First-principles data

1. Th3IrH4O4 in No. 123: the RPA on the volume (on r²SCAN's orbitals) V_RPA 11.96 Å^3/atom
2. Mo2Be17 in No. 166: the RPA on the volume (on r²SCAN's orbitals) V_RPA 8.51 Å^3/atom
3. CsRb2In6 in No. 123: the RPA on the volume (on r²SCAN's orbitals) V_RPA 42.51 Å^3/atom
4. Y(OH)2Cl in No. 11: the RPA on the volume (on r²SCAN's orbitals) V_RPA 11.73 Å^3/atom
5. SrCaTi2O6 in No. 63: the RPA on the volume (on r²SCAN's orbitals) V_RPA 11.55 Å^3/atom
6. LiNbO3-type ZnSnO3 in R3c: the RPA on the volume (on r²SCAN's orbitals) V_RPA 11.17 Å^3/atom
7. Na2SnOsO6 in P21/c: the RPA on the volume (on r²SCAN's orbitals) V_RPA 11.33 Å^3/atom
8. Ta2NiH3 in Pna21: the RPA on the volume (on r²SCAN's orbitals) V_RPA 8.78 Å^3/atom
9. LiCrBO3(OH) in No. 9: the RPA on the volume (on r²SCAN's orbitals) V_RPA 7.56 Å^3/atom
10. MnBe4Al in No. 216: the RPA on the volume (on r²SCAN's orbitals) V_RPA 9.48 Å^3/atom
11. Fr5InTe4 in No. 23: the RPA on the volume (on r²SCAN's orbitals) V_RPA 56.94 Å^3/atom
12. K2C2N8·2H2O in No. 14: the RPA on the volume (on r²SCAN's orbitals) V_RPA 11.76 Å^3/atom
13. sulvanite-type Cu3TaSe4 in P-43m: the RPA on the volume (on r²SCAN's orbitals) V_RPA 22.45 Å^3/atom
14. La2HfO5 in C2/c: the RPA on the volume (on r²SCAN's orbitals) V_RPA 14.06 Å^3/atom
15. La3InO6 in R3: the RPA on the volume (on r²SCAN's orbitals) V_RPA 16.11 Å^3/atom
16. K3CoTa4Si2O17 in No. 12: the RPA on the volume (on r²SCAN's orbitals) V_RPA 11.08 Å^3/atom
17. MgSO3·5H2O in No. 1: the RPA on the volume (on r²SCAN's orbitals) V_RPA 8.94 Å^3/atom
18. K2Nb4O11 in No. 1: the RPA on the volume (on r²SCAN's orbitals) V_RPA 12.62 Å^3/atom
19. K2Nb3SbO11 in P1: the RPA on the volume (on r²SCAN's orbitals) V_RPA 12.45 Å^3/atom
20. Li2HfTeO6 in No. 146: the RPA on the volume (on r²SCAN's orbitals) V_RPA 10.50 Å^3/atom
21. ordered MgTe0.75S0.25 in No. 38: the RPA on the volume (on r²SCAN's orbitals) V_RPA 31.46 Å^3/atom
22. Cs4AgI3 in No. 229: the RPA on the volume (on r²SCAN's orbitals) V_RPA 46.16 Å^3/atom
23. bismuth indate (BiInO3) in No. 2: the RPA on the volume (on r²SCAN's orbitals) V_RPA 14.57 Å^3/atom; vs expt.: BiInO3 (Pna21): volume = 13.99 Å³/atom (diffraction)
24. Li5MgSbTe2 in Imm2: the RPA on the volume (on r²SCAN's orbitals) V_RPA 23.15 Å^3/atom